First-principles data

Formula  Space group  Case  Method  Remark  Result  experimental value
Ag1 In1 S4 Si1  I-4, no. 82  -  DFT (LDA)  -  calculated bandgap energy 1.53 eV  -
Ag3 Ga1 La2  Cm, no. 8  -  PET-OMat-S (machine-learned potential)  -  E_form -0.41 eV/atom  -
Al1 Ga1 Te3  Cc, no. 9  +2% biaxial strain in the (100) plane  DFT (LDA)  -  softest optical mode frequency at q = 0 (negative if unstable) 29.09 cm⁻¹  -
Cd1 Cu1 Pt2  P4mm, no. 99  -  r2SCAN+rVV10  -  calculated bandgap energy 0.00 eV  -
Ba2 Cu1 Ir1  R3m, no. 160  -  DFT (PBEsol)  -  DOS within ~0.2 eV of EF 0.469 states/eV per atom; arithmetic mean of the Voigt and Reuss shear moduli 9.38 GPa; modulus of elasticity (Hill average) 24.88 GPa; stiffness matrix element C11 74.32 GPa; stiffness matrix element C12 32.43 GPa; stiffness matrix element C13 6.36 GPa  -
O1 Sb2 Yb4  I4/mmm, no. 139  on the lattice of Eu4Sb2O  MACE-MPA-0 (machine-learned potential)  without LO-TO splitting  top zone-centre optical mode 232 cm⁻¹  -
infinite-layer SrCuO2  P4/mmm  -  LDA (VWN)  -  calculated bandgap energy 0.00 eV  SrCuO2 (Cmcm): optical gap = 1.42 eV (roughly, for light polarised along the Cu–O chains, at 300 K, by optical absorption and photoreflectance, on a single crystal)
BaSr3O4  Pm-3m  +1% biaxial strain in the (001) plane  DFT (PBEsol)  without LO-TO splitting  top zone-centre optical mode 299 cm⁻¹  -
Ir2 Pd1 Si2  P4/mbm, no. 127  -  SevenNet-0 (machine-learned potential)  -  E_form -0.61 eV/atom  -
MnP-type tungsten phosphide  -  +4.5% biaxial strain in the (001) plane, other dimensions held  DFT (r2SCAN)  -  DOS within ~0.2 eV of EF 0.488 states/eV per atom; energy difference ΔE with respect to the unstrained lattice 74.42 meV atom⁻¹; average in-plane normal stress (+ tensile, − compressive) 16.08 GPa  -
Ge1 Si5  I-4m2, no. 119  -  PBEsol on HSE06 bands + spin-orbit coupling  -  hole mobility along the stress direction at 300 K 926.1 cm²/Vs; 300 K mobility of holes averaged over directions perpendicular to the stress 943.3 cm²/Vs  -
Cr1 O4 Sn1  P2_13, no. 198  on the lattice of WSnO4  DFT (r2SCAN)  -  softest optical mode frequency at q = 0 (negative if unstable) 41.81 cm⁻¹  -